| formula | space group | experiment | functional | average volume per atom [Å³ per atom] |
|---|---|---|---|---|
| HoB2 | P6/mmm | volume = 11.85 Å³/atom (diffraction) | DFT-PBE | 12 |
| Ag5IO6 | R-3c | volume = 13.63 Å³/atom (diffraction) | vdW-DF2 | 15 |